DFT results

zinc-blende CdTe (F-43m), -1% biaxial strain in the (001) plane by PET-MAD-S 1.6 (machine-learned potential) -> V/N 35.0 Å³ per atom [measured: unstrained CdTe (F-43m): volume 34.01 Å³/atom (diffraction)]
Cs2GeCl6 (Fm-3m) by r2SCAN+rVV10 -> V/N 29.0 Å³ per atom [measured: volume 29.56 Å³/atom (diffraction)]
Ta₃Ru₂Al (P4/mmm) by r2SCAN -> V/N 16.2 Å³ per atom
cubic AlP, under an applied pressure of 1.5 GPa by r2SCAN+D3(BJ) -> V/N 20.0 Å³ per atom
antiperovskite MgCNi₃ by PET-MAD-S 1.6 (machine-learned potential) -> V/N 10.8 Å³ per atom
spinel Mg₂SiO₄, ε_biax = +1.6% in the (001) plane by PET-MAD-S 1.6 (machine-learned potential) -> V/N 9.6 Å³ per atom [measured: unstrained Mg2SiO4 (Fd-3m): volume 9.36 Å³/atom (diffraction)]
L12 YPt₃ by LDA -> V/N 16.4 Å³ per atom [measured: volume 16.84 Å³/atom (diffraction)]
K₂HI (P4/mmm) by LDA -> V/N 34.3 Å³ per atom
zinc-blende CdS (F-43m) by PBEsol -> V/N 24.8 Å³ per atom [measured: volume 24.81 Å³/atom (diffraction)]
cubic Laves phase LaRh₂ by PBE -> V/N 19.1 Å³ per atom [measured: volume 18.49 Å³/atom (diffraction)]
ZnGeN₂ (R-3m), ε_biax = -1.2% in the (0001) plane by PBEsol+D3 -> V/N 9.2 Å³ per atom [measured: unstrained ZnGeN2 (Pna21): volume 11.40 Å³/atom (diffraction)]
TaN (P6₃/mmc) by MACE-MPA-0 (machine-learned potential) -> V/N 10.9 Å³ per atom [measured: volume 9.89 Å³/atom (diffraction)]